DFT results

MS2 run on PdYLiGe in No. 216 finished: theoretical minimum direct band gap = 0.965 eV
TPSS run on Al3AsSb2 in No. 119 finished: theoretical band gap = 1.06 eV
DFT-HSE06 run on CuZn2Mg3 in No. 65 finished: average DOS within approximately ±0.2 eV of the Fermi level = 0.251 states/eV per atom
MACE-MPA-0+D3(BJ) (machine-learned potential) run on CN6O in Pnma, at 4 GPa finished: lowest q = 0 optical phonon frequency ν_opt (minus sign if imaginary) = 40.90 cm^-1
DFT-r2SCAN run on Hf2Hg3Cs2S8 in No. 2 finished: cell volume per atom = 30.2 Å^3/atom
PET-OMat-S (machine-learned potential) run on LiAgNaSb in No. 186, -0.5% biaxial strain parallel to (0001) finished: lowest q = 0 optical phonon frequency ν_opt (minus sign if imaginary) = 37.91 cm^-1
MACE-MPA-0 (machine-learned potential) run on MoAs2 in No. 194 (remark: doubtful: it relaxed to a cell whose proportions differ from the given one's by over 8%) finished: cell volume per atom = 18.7 Å^3/atom [observed: MoAs2 (C2): volume 16.77 Å³/atom (diffraction)]
DFT-HSE06 run on Zr3GeO8 in I-42m, -1% biaxial strain in the (110) plane finished: theoretical band gap = 5.63 eV
DFT-PBEsol run on AlYZn4 in P6/mmm finished: in-plane ρ_0 × λ (⊥ c) = 15.54 10⁻¹⁶ Ω m², c-axis resistivity–mean free path product = 12.99 10⁻¹⁶ Ω m², VRH Poisson's ratio = 0.300, polycrystalline P-wave velocity = 4.737 km s⁻¹, polycrystalline transverse sound velocity = 2.534 km s⁻¹, Debye temperature derived from elastic moduli = 327.9 K
SevenNet-0 (machine-learned potential) run on In2ZnCu2Se2S3 in No. 8 finished: polycrystalline transverse sound velocity = 1.917 km s⁻¹, Debye temperature derived from elastic moduli = 226.1 K
vdW-DF3-opt2 run on D022 Al3Ta in No. 139, -1.5% biaxial strain parallel to (100) finished: lowest q = 0 optical phonon frequency ν_opt (minus sign if imaginary) = 166.3 cm^-1
DFT-PBEsol run on Mg3Hg3Se5Te in P3m1 finished: cell volume per atom = 28.5 Å^3/atom